Calculated properties

TiNbRu₂ in P4/mmm, tetragonal
functional: DFT-PBEsol
near-Fermi-level density of states (DOS, window half-width ≈ 0.2 eV): 0.753 states/eV per atom
average v_F: 3.537 10⁵ m/s
polycrystalline shear modulus in the Voigt-Reuss-Hill approximation: 91.72 GPa
Young's modulus (Voigt–Reuss–Hill average): 244.6 GPa
elastic stiffness constant C11: 383.9 GPa
elastic stiffness constant C12: 158.9 GPa

Mo in Im-3m
functional: DFT (LDA)
near-Fermi-level density of states (DOS, window half-width ≈ 0.2 eV): 0.629 states/eV per atom
average v_F: 8.084 10⁵ m/s
directionally averaged bare plasma frequency: 9.086 eV
ρ_0λ averaged over transport directions: 5.641 10⁻¹⁶ Ω m²
measured: plasma energy 5.78 eV (from infrared Drude fit, optical); Mo (Im-3m): product of resistivity and mean free path 7.7 10⁻¹⁶ Ω m² (film, 295 K, by Fuchs' model, Fuchs-Sondheimer fit of resistivity against thickness)

CaZn2Sb2 in P-3m1
functional: DFT-PBE
near-Fermi-level density of states (DOS, window half-width ≈ 0.2 eV): 0.037 states/eV per atom

RhAl₃ in Pm-3m, cubic
functional: rev-vdW-DF2
near-Fermi-level density of states (DOS, window half-width ≈ 0.2 eV): 0.314 states/eV per atom

TiSiN in I-4m2, tetragonal
functional: DFT (r2SCAN)
near-Fermi-level density of states (DOS, window half-width ≈ 0.2 eV): 0.705 states/eV per atom

Heusler TiPd₂Al in Fm-3m, cubic
functional: DFT-PBEsol
near-Fermi-level density of states (DOS, window half-width ≈ 0.2 eV): 0.852 states/eV per atom
average v_F: 2.978 10⁵ m/s

rock-salt lanthanum monoselenide
functional: DFT (r2SCAN)
near-Fermi-level density of states (DOS, window half-width ≈ 0.2 eV): 0.608 states/eV per atom
average v_F: 6.815 10⁵ m/s
polycrystalline shear modulus in the Voigt-Reuss-Hill approximation: 34.21 GPa
Young's modulus (Voigt–Reuss–Hill average): 88.77 GPa
elastic stiffness constant C11: 178.3 GPa
elastic stiffness constant C12: 20.34 GPa

rock-salt lanthanum monosulfide in Fm-3m, cubic
functional: optB88-vdW
near-Fermi-level density of states (DOS, window half-width ≈ 0.2 eV): 0.499 states/eV per atom
average v_F: 8.180 10⁵ m/s

hcp yttrium in P6₃/mmc, hexagonal, at 4.5 GPa
functional: PW91
near-Fermi-level density of states (DOS, window half-width ≈ 0.2 eV): 1.885 states/eV per atom
average v_F: 2.683 10⁵ m/s

hcp potassium in P6₃/mmc, hexagonal
functional: DFT (r2SCAN)
near-Fermi-level density of states (DOS, window half-width ≈ 0.2 eV): 0.720 states/eV per atom
average v_F: 8.443 10⁵ m/s
directionally averaged bare plasma frequency: 4.247 eV
ħω_p,ab: 4.248 eV
Drude ħω_p (c-axis component): 4.244 eV
ρ_0λ averaged over transport directions: 22.90 10⁻¹⁶ Ω m²
measured: K (Im-3m): plasma energy 3.84 eV (300 K, extrapolated from infrared, Drude fit from infrared); K (bcc, Im-3m): plasma energy 3.72 eV (optical)

NbW in Cmme
functional: optB88-vdW
near-Fermi-level density of states (DOS, window half-width ≈ 0.2 eV): 0.600 states/eV per atom
average v_F: 6.606 10⁵ m/s

titanium monoxide (TiO) in P6₃/mmc, hexagonal
functional: DFT (LDA)
near-Fermi-level density of states (DOS, window half-width ≈ 0.2 eV): 0.406 states/eV per atom
average v_F: 3.600 10⁵ m/s

NiB in Cmcm, -1.6% biaxial strain in the (100) plane
functional: DFT (r2SCAN)
near-Fermi-level density of states (DOS, window half-width ≈ 0.2 eV): 0.272 states/eV per atom
average v_F: 4.693 10⁵ m/s
directionally averaged bare plasma frequency: 4.867 eV
ρ_0λ averaged over transport directions: 11.81 10⁻¹⁶ Ω m²
total energy per atom referenced to zero strain: 5.662 meV/atom
average of the two in-plane principal stresses (tension taken as positive): -7.516 GPa

TiMoN2 in P-6m2
functional: DFT-PBE
near-Fermi-level density of states (DOS, window half-width ≈ 0.2 eV): 0.340 states/eV per atom
average v_F: 2.030 10⁵ m/s

RuPtAgAl in F-43m, cubic
functional: DFT-PBEsol
near-Fermi-level density of states (DOS, window half-width ≈ 0.2 eV): 0.925 states/eV per atom
average v_F: 3.341 10⁵ m/s
polycrystalline shear modulus in the Voigt-Reuss-Hill approximation: 55.79 GPa
Young's modulus (Voigt–Reuss–Hill average): 153.6 GPa
elastic stiffness constant C11: 240.3 GPa
elastic stiffness constant C12: 189.6 GPa

MgCNi3 in Pm-3m, at 3 GPa
functional: DFT (r2SCAN)
near-Fermi-level density of states (DOS, window half-width ≈ 0.2 eV): 0.832 states/eV per atom
directionally averaged bare plasma frequency: 3.493 eV
ρ_0λ averaged over transport directions: 10.98 10⁻¹⁶ Ω m²
measured: MgCNi3 (Pm-3m) at ambient pressure: plasma energy 2.11 eV (polycrystal, 300 K, Drude-Lorentz fit to infrared conductivity)